First-principles data

When C6H4ClNO [P21] (at 1.5 GPa) is calculated with rVV10, the atomic volume is 10 A^3/atom. When Ga3Al5N7P [P3m1] is calculated with SevenNet-0 (machine-learned potential), the atomic volume is 12 A^3/atom. When orthorhombic Ba4SrPbN2Bi2 [Cmmm] is calculated with DFT-HSE06, the atomic volume is 32 A^3/atom. When trigonal SnGeSe3 [P-31m] is calculated with rev-vdW-DF2, the atomic volume is 26 A^3/atom. We ran DFT-HSE06 on 3R-CuYO2 and found that its atomic volume is 15 A^3/atom. When MoCu3 [Fm-3m] is calculated with TM, the atomic volume is 12 A^3/atom. When trigonal BiLa3Se2 [P-3m1] is calculated with PET-OMat-S (machine-learned potential), the atomic volume is 31 A^3/atom. In experiments on IrNb (P4/mmm), the volume is 15.68 Å³/atom (diffraction). We ran SCAN on orthorhombic IrNb [Pmma] and found that its atomic volume is 15 A^3/atom. When V6GeSn [Pm-3] (at 6 GPa) is calculated with DFT-PBEsol, the atomic volume is 14 A^3/atom. We ran DFT-HSE06 on trigonal CdMgS2 [P3m1] and found that its atomic volume is 24 A^3/atom. When ZrTi7Au2Ag2 [I4mm] is calculated with DFT-r2SCAN, the atomic volume is 18 A^3/atom. We ran DFT-r2SCAN on tetragonal Mn2La3O7 [I4/mmm] and found that its atomic volume is 13 A^3/atom. When orthorhombic ZnAuAgPd2 [Cmcm] is calculated with r2SCAN+SOC, the atomic volume is 15 A^3/atom. When Pb2Sn2SSe3 [P4mm] is calculated with DFT-r2SCAN, the atomic volume is 28 A^3/atom. When K4Cd4As2BiSb [I4mm] (-2.4% biaxial strain in the (110) plane) is calculated with DFT-r2SCAN, the atomic volume is 29 A^3/atom. When D03-ordered AlFe3 is calculated with EAM (force field), the atomic volume is 13 A^3/atom. When orthorhombic SnSSe [Ima2] (Ima2-type order, 57% pairs of dissimilar atoms) is calculated with DFT (LDA), the atomic volume is 29 A^3/atom. We ran DFT-PBEsol on Ta2V3W [R-3m] and found that its atomic volume is 15 A^3/atom. We ran DFT-PBEsol on monoclinic AuY4AsSe2 [P2/m] (-0.8% strain applied along the [010] axis) and found that its atomic volume is 24 A^3/atom. We ran PET-OMat-S (machine-learned potential) on rhombohedral Hg2Cd5Te7 [R3m] and found that its atomic volume is 37 A^3/atom. We ran PET-OMat-S (machine-learned potential) on orthorhombic InNi4La [Cmmm] and found that its atomic volume is 16 A^3/atom. When trigonal Al2GaSb3 [P3m1] is calculated with PET-OMat-S (machine-learned potential), the atomic volume is 30 A^3/atom. We ran DFT-PBEsol on Au4CuAg4 [I-42m] and found that its atomic volume is 17 A^3/atom. We ran DFT-r2SCAN on trigonal GaZnNi4Hf2 [P312] and found that its atomic volume is 14 A^3/atom.